DFT results

Ag2Li in Fd-3m, no. 227 | r²SCAN+D4 (remark: doubtful: it includes the strain energy of another functional's geometry) | heat of formation: -0.02 eV/atom
V3S4Se2 in P-3m1, no. 164, lattice parameters set to Sn3S4Se2 values | PBE+D3(BJ) | net magnetic moment μ: 0.37 μ_B/atom
Sn3Pd7Ag2 in P3m1, no. 156 | DFT (PBEsol) | atomic volume: 16.2 Å3/atom
GaCaLiAs2 in P3m1, no. 156, -3.6% equibiaxial strain in (0001) | DFT (PBEsol) | lattice strain Δd/d0 of the (0001) planes: 2.048 %
IrNi3CuAl5 in P4mm | DFT (PBEsol) | N(E) within ~0.2 eV of EF: 0.305 states/eV per atom
VSc in R-3m, no. 166 | MACE-MPA-0 (machine-learned potential) | elastic stiffness coefficient c11: 110.7 GPa | elastic stiffness coefficient c12: 71.70 GPa | elastic stiffness coefficient c13: 63.15 GPa | elastic stiffness coefficient c33: 188.6 GPa | elastic stiffness coefficient c44: 24.83 GPa
Al2YScO6 in P-3m1, no. 164, under an applied pressure of 10 GPa | GLLB-SC | effective mass of electrons: 0.48 mₑ
Ba in P6_3/mmc, no. 194 | CHGNet 0.3.0 (machine-learned potential) (remark: without LO-TO splitting) | top zone-centre optical mode: 62 cm⁻¹
Nb3Te4 in P6_3/m, no. 176 | r²SCAN+SOC | calculated band-gap energy: 0.00 eV; vs observed: band gap = 0 eV (Nb3Te4 type, a metal, no gap)
AlVMo in I4mm, no. 107 | PET-OMat-S (machine-learned potential) | bulk elastic modulus: 162 GPa
CrTi2N3 in C2/c, no. 15 | DFT (PBEsol) | heat of formation: -1.45 eV/atom
PbO in P4/nmm | rVV10 | atomic volume: 20.8 Å3/atom; vs observed: volume = 19.64 Å³/atom (2 K, diffraction)
CdZnSe2 in P-4m2 | PET-MAD-S 1.6 (machine-learned potential) | elastic stiffness coefficient c44: 29.21 GPa | VRH Poisson's ratio: 0.325 | polycrystalline P-wave velocity: 3.895 km s⁻¹ | speed of sound (shear waves, polycrystal): 1.983 km s⁻¹ | Debye temperature from elastic wave velocities: 224.4 K
SnVS2Se2 in P3m1, no. 156, under biaxial strain of +2% in the (0001) plane, other dimensions fixed | PBE+D3(BJ) | mean nearest-neighbour distance: 2.538 Å | distance from sulfur to the closest atom in its first coordination shell: 2.410 Å | maximum first-shell bond length around sulfur: 2.578 Å
CoTe in Cmcm, no. 63 | DFT (PBEsol) | atomic volume: 16.7 Å3/atom
CdCaF4 in P4/mmm, no. 123, -0.8% equibiaxial strain in (100) | DFT-LDA (remark: doubtful) | lowest optical phonon frequency at Γ (imaginary shown as negative): 148.3 cm⁻¹
ordered Ti2In0.5Al0.5P in P-6m2, no. 187 | MACE-MPA-0 (machine-learned potential) | atomic volume: 17.4 Å3/atom
MoSc2N2O2 in P-6m2, no. 187 | DFT (PBEsol) | heat of formation: -1.87 eV/atom
Cr4AlCuS8 in F-43m, no. 216, +2% equibiaxial strain in (111) | PW91 (remark: doubtful) | N(E) within ~0.4 eV of EF: 0.090 states/eV per atom | spin polarization around the Fermi energy: 28.72 %
Ba3ZrTi2O9 in P4mm, +2.4% uniaxial strain along [100] | rigid-ion Morse (force field) | atomic volume: 13.7 Å3/atom
RuTaSi in Ima2, no. 46 | SevenNet-0 (machine-learned potential) | atomic volume: 14.8 Å3/atom
ordered W0.5Mo0.5SeTe in P-6m2, no. 187, +0.75% equibiaxial strain in (0001) | PET-OMat-S+D3(BJ) (machine-learned potential) | atomic volume: 22.2 Å3/atom
GdCuSn in P63mc, -1% uniaxial strain along [1-100] | DFT (PBE) | ⟨ε⊥⟩: 0.303 %
α-Ti3C2Si | DFT (PBEsol) | N(E) within ~0.4 eV of EF: 0.303 states/eV per atom